Calculated properties

Within r²SCAN, GePd3Sb4Sr2 [P-4m2, no. 115] is found to have a unscreened plasma energy of free electrons of 3.66 eV, a least unscreened plasma energy over polarisations of 1.69 eV, a lowest plasmon of 13.38 eV, a sunlight absorbed by an opaque piece of 45 %, a daylight through a 10 nm film of 34 % and a width of hyperbolic range of 0.00 eV. Cl4Tc [Pbca, no. 61] was studied in r²SCAN+rVV10, where its formation energy equals -1.0 eV/atom. Within r²SCAN, RaMg3Pb2 [C2/m] is found to have a nearest neighbours (Mg–Pb) of 2.91 Å and a nearest neighbours (Ra–Pb) of 3.75 Å. Y2Au2Zn [P4/mbm] was studied in r²SCAN, where its wavelength (dip in reflectance) equals 440 nm and its reflectance (dip in reflectance) equals 41 %. skutterudite FeSb3 was studied in r²SCAN, where its volume equals 24 Å³/atom. Within r²SCAN, Cs2O8S2 [P21/c, no. 14] is found to have a volume of 18 Å³/atom. When Cs2O8S2 (P21/c) is measured, the volume is 18.15 Å³/atom (diffraction). Rb4AuI2Br [P2/m] was studied in r²SCAN+rVV10, where its nearest neighbours (Rb–Br) equals 3.45 Å, its nearest neighbours (Rb–Au) equals 3.47 Å and its nearest neighbours (Rb–I) equals 3.61 Å. Tl2CrNpSe4 [P2/m] was studied in r²SCAN+rVV10, where its states at Fermi level with spin-orbit coupling equals 0.39 per eV per atom. Nb2RuTa [P4/mmm, no. 123] was studied in r²SCAN, where its interband ε2 (3 eV) equals 15 and its interband ε2 (5 eV) equals 17. Ta3V(PO4)6 [P1] was studied in r²SCAN+U, where its formation energy equals -2.8 eV/atom. Within r²SCAN+U, Ca2AlCrO5 [Ima2] is found to have a bulk over shear modulus of 1.79, a longitudinal sound speed of 8.32 km/s, a transverse sound speed of 4.71 km/s, a mean sound speed of 5.24 km/s, a Debye temperature of 685 K and a minimum lattice thermal conductivity of 1.9 W/(m K). In5Sr [Cmmm, no. 65] was studied in r²SCAN, where its shear modulus equals 11.9 GPa, its Young's modulus equals 32.4 GPa, its Poisson ratio equals 0.36, its density equals 6.62 g/cm³, its hydrostatic bulk modulus equals 37.9 GPa and its universal anisotropy index equals 2.3. Within r²SCAN, Ga2InNi3 [P6/mmm, no. 191] (remark: metallic, and in good metals electrons carry most of the heat) is found to have an electronic thermal conductivity by Wiedemann Franz at 300 K of 82 W/(m K), a bulk over shear modulus of 1.89, a longitudinal sound speed of 5.39 km/s, a transverse sound speed of 3.00 km/s, a mean sound speed of 3.34 km/s, a Debye temperature of 406 K and a minimum lattice thermal conductivity of 1.1 W/(m K). Zr2NiSiP [P63/mmc] was studied in r²SCAN, where its bulk modulus equals 154 GPa. Tl3NdY2Se6 [C2/m] was studied in r²SCAN+rVV10, where its formation energy equals -1.6 eV/atom. Al3RuSc [Pm-3m, no. 221] was studied in r²SCAN, where its plasma frequency equals 3.70 eV, its rms Fermi velocity equals 5.40 ×10⁵ m/s and its resistivity times mean free path equals 19.8 ×10⁻¹⁶ Ω m².